Computed values

1. tetragonal ScTaO4 (scandium orthotantalate) (I-4m2, tetragonal): r2SCAN V/N 13.2 Å³ per atom
2. Sc6Pd16Sn7 (Fm-3m): r2SCAN V/N 18.3 Å³ per atom
3. Sn16OTe15 (Im-3m): HSEsol V/N 29.7 Å³ per atom
4. Lu3HfV4O12 (P21/m): r2SCAN+U V/N 10.9 Å³ per atom
5. hexagonal ArXe35 (P-6m2, hexagonal): rev-vdW-DF2 V/N 59.6 Å³ per atom
6. rhombohedral TaHfB4 (R3m, rhombohedral): r2SCAN V/N 9.7 Å³ per atom
7. tetragonal TaHf2Ba4O10 (I4/mmm, tetragonal): r2SCAN V/N 15.2 Å³ per atom
8. Sc2Ti6WN9 (R3m): r2SCAN V/N 9.9 Å³ per atom
9. trigonal Cr3Al7Te14 (P3, trigonal): r2SCAN+rVV10 V/N 30.1 Å³ per atom
10. orthorhombic Ni4SiO6 (Pmma, orthorhombic): r2SCAN+U V/N 9.5 Å³ per atom
11. triclinic Ta4Ru4La3Sr5O24 (P1, triclinic): r2SCAN V/N 12.7 Å³ per atom
12. rhombohedral Co8AgLi7C32O32 (R3m, rhombohedral): r2SCAN V/N 17.2 Å³ per atom
13. trigonal SbSeCl (P-3, trigonal), no spin: r2SCAN+D4 V/N 28.9 Å³ per atom
14. YNi2Cu3 (Imm2): PBEsol V/N 13.4 Å³ per atom
15. orthorhombic Al4CoBa (Pmma, orthorhombic): r2SCAN V/N 20.5 Å³ per atom
16. NaSnP (P63mc): r2SCAN+rVV10 V/N 25.1 Å³ per atom
17. monoclinic Ga2SeS (C2/c, monoclinic): HSE06 V/N 26.0 Å³ per atom
18. NaTaPd5 (P4/mmm): r2SCAN V/N 18.6 Å³ per atom
19. tetragonal Ir8Hf2CsSb2 (P4/mmm, tetragonal): r2SCAN V/N 20.1 Å³ per atom
20. monoclinic Bi3Ba8SbSe2 (C2, monoclinic): r2SCAN V/N 40.8 Å³ per atom
21. PbSe2O5 (P21/c): r2SCAN+rVV10 V/N 15.3 Å³ per atom [experiment: volume = 15.58 Å³/atom (295 K, diffraction)]
22. monoclinic BaTi2O5 (BT2) (C2, monoclinic): PBEsol V/N 12.5 Å³ per atom [experiment: volume = 12.70 Å³/atom (293 K, diffraction)]
23. monoclinic ZrAcO2N (Pc, monoclinic): r2SCAN V/N 14.8 Å³ per atom
24. orthorhombic NiPbO2 (Imma, orthorhombic): r2SCAN V/N 13.3 Å³ per atom
25. Ba2TaVO6 (I4/mmm): PBE0 V/N 13.2 Å³ per atom
26. tetragonal CuLiO (I4/mmm, tetragonal): r2SCAN V/N 11.2 Å³ per atom [experiment: volume = 11.50 Å³/atom (diffraction)]
27. trigonal NiAs2O6 (P-31m, trigonal): r2SCAN V/N 9.7 Å³ per atom
28. orthorhombic Sn7Hf3O20 (Cmmm, orthorhombic): r2SCAN V/N 12.2 Å³ per atom
29. triclinic Cd3Sb2O6 (P-1, triclinic): r2SCAN V/N 16.1 Å³ per atom
30. Hf2Ta6N9 (P-6m2): r2SCAN V/N 12.2 Å³ per atom
31. hexagonal Nb3Ba5O13 (P63/m, hexagonal): r2SCAN V/N 19.3 Å³ per atom
32. TlPbY15Ni15O56 (R-3m): r2SCAN+U V/N 10.9 Å³ per atom